{"formula": "AuSi4Sb2", "sg": "C2/m", "case": "+2% biaxial strain in the (001) plane", "xc": "HISS", "computed bandgap energy [eV]": 0.00}
{"formula": "hexagonal YSi₂", "xc": "HSE06", "cell volume per atom [A^3/atom]": 18.8, "lab value": "volume = 17.71 Å³/atom (diffraction)"}
{"formula": "MgGa2SnN4", "sg": "Fmm2", "xc": "PBEsol", "strong-absorption edge at α = 10 × 10⁴ cm⁻¹ [eV]": 2.795, "589 nm reflectivity [%]": 20.95, "real refractive index (589 nm)": 2.654, "imaginary part of the refractive index at 589 nm": 0.278, "real refractive index (193 nm)": 2.588, "imaginary part of the refractive index at 193 nm": 1.581}
{"formula": "Ba2SrBr6", "sg": "P-62m", "xc": "PBEsol", "cell volume per atom [A^3/atom]": 31.1}